DFT results

At the r²SCAN+D3(BJ)-ATM level, KNbO3 (R-3) shows a volume per atom of 15.0 Å3/atom. Measurements on KNbO3 (P4mm) find a volume of 12.98 Å³/atom (diffraction). According to MACE-MPA-0 (machine-learned potential), layered Li₂MnO₃ (ε_biax = +3% in the (001) plane) has a volume per atom of 9.1 Å3/atom. In the lab, unstrained Li2MnO3 (C2/m) shows a volume of 8.24 Å³/atom (diffraction). According to PBE, cubic SnO₂ (Pa3̄) (external pressure of 2 GPa) has a volume per atom of 11.3 Å3/atom. In the lab, SnO2 (P42/mnm) at ambient pressure shows a volume of 11.92 Å³/atom (diffraction). According to r2SCAN, cubic GaSb (+0.8% uniaxial strain parallel to [001]) has a volume per atom of 29.0 Å3/atom. At the MACE-MPA-0 (machine-learned potential) level, MnFe₃ (C2/m) (+0.75% uniaxial strain parallel to [100]) shows a volume per atom of 10.8 Å3/atom. According to SevenNet-l3i5 (machine-learned potential), Zn₄SnSiO₈ (F4̄3m) has a volume per atom of 11.1 Å3/atom. At the GFN1-xTB (tight binding) level, ordered Ge₀.₂Si₀.₈C (Cm) (external pressure of 12 GPa) shows a volume per atom of 10.9 Å3/atom. At the PBE+D3(BJ) level, ordered Bi₂S₁.₅Te₁.₅ (R3m) (+1% uniaxial strain parallel to [11̄00]) shows a volume per atom of 29.3 Å3/atom. At the PET-OMAD-S (machine-learned potential) level, alpha-Mg₃Bi₂ shows a volume per atom of 27.6 Å3/atom. According to MACE-MPA-0 (machine-learned potential), TiWGe (P6̄2m) (ε_biax = +1% in the (112̄0) plane) has a volume per atom of 16.0 Å3/atom. According to r2SCAN, galena (PbS) (Fm3̄m) has a volume per atom of 26.4 Å3/atom. Experiment gives it a volume of 26.15 Å³/atom (diffraction). According to SevenNet-l3i5 (machine-learned potential), ordered ZnS₀.₃₇₅Se₀.₆₂₅ (R3m) has a volume per atom of 22.3 Å3/atom. At the PBEsol level, RuCuAl (F-43m) shows a volume per atom of 14.7 Å3/atom. At the PBEsol level, ordered Zr₀.₅Hf₀.₅O₂ (P4/mmm) shows a volume per atom of 10.7 Å3/atom. According to GFN1-xTB (tight binding), B₂NP (P6̄m2) (external pressure of 1 GPa) has a volume per atom of 12.5 Å3/atom. According to PET-MAD-S 1.6 (machine-learned potential), YPt2SnP (P4/nmm) has a volume per atom of 19.6 Å3/atom. At the PBE level, Ag₂H₂OS (Pm) shows a volume per atom of 15.5 Å3/atom. According to RPBE, Zr₆NiTe₂ (P6̄2m) (ε_biax = +2.4% in the (0001) plane) has a volume per atom of 22.4 Å3/atom. According to PET-OMat-S (machine-learned potential), Au4VO4 (I-42m) has a volume per atom of 15.8 Å3/atom. At the PBE level, L21 NbRu₂Al shows a volume per atom of 14.9 Å3/atom. Experiment gives NbRu2Al (Fm-3m) a volume of 14.43 Å³/atom (diffraction). According to PBEsol, rhodochrosite (MnCO₃) (R3̄c) (ε_biax = -1% in the (101̄0) plane) has a volume per atom of 9.9 Å3/atom. Measurements on unstrained MnCO3 (R-3c) find a volume of 10.29 Å³/atom (295 K, diffraction). According to PET-OMAD-S (machine-learned potential), Ge4ScBi3Te10 (Pm) (+1.5% biaxial strain in the (001) plane) has a volume per atom of 31.3 Å3/atom. At the Stillinger-Weber (force field) level, Zn₅SSe₃Te (Imm2) (ε_biax = -0.8% in the (001) plane) shows a volume per atom of 23.3 Å3/atom. At the PET-MAD-S 1.6 (machine-learned potential) level, ordered InTe₀.₅S₀.₅ (Fmmm) (ε_biax = +1.6% in the (001) plane) shows a volume per atom of 30.5 Å3/atom. According to SevenNet-l3i5 (machine-learned potential), scotlandite (PbSO₃) has a volume per atom of 15.6 Å3/atom. In the lab, PbSO3 (P21/m) shows a volume of 14.77 Å³/atom (diffraction). According to PBE, K₄MoPtF₁₂ (R3̄m) has a volume per atom of 17.4 Å3/atom. According to PET-MAD-S 1.6+D3(BJ) (machine-learned potential), KLiTa₂O₆ (R32) (external pressure of 3 GPa) has a volume per atom of 11.7 Å3/atom. At the rev-vdW-DF2 level, MoReS₂Se₂ (P6̄m2) (ε_biax = +1.5% in the (0001) plane) shows a volume per atom of 19.0 Å3/atom. At the vdW-DF-cx level, Cs₂FI (R3̄m) shows a volume per atom of 38.1 Å3/atom. According to PBEsol, ZrTaC (R3m) has a volume per atom of 15.1 Å3/atom. According to rev-vdW-DF2, VMo3S8 (P-6m2) has a volume per atom of 17.7 Å3/atom. According to LDA, Pb₇S₆Se (R3m) (remark: doubtful: it relaxed to a cell whose proportions differ from the given one's by over 8%) has a volume per atom of 31.4 Å3/atom.